With SevenNet-0 (machine-learned potential), we obtain for tetragonal indium monotelluride an energy of formation of -0.32 eV/atom. In experiments on it, the formation enthalpy is -71.2 kJ/mol (298.15 K, direct synthesis in a calorimetric bomb).

Calculations on double perovskite Sr2CaWO6 (P21/c) with GGA-PBE (remark: doubtful: it includes the strain energy of another functional's geometry) yield an energy of formation of -2.84 eV/atom.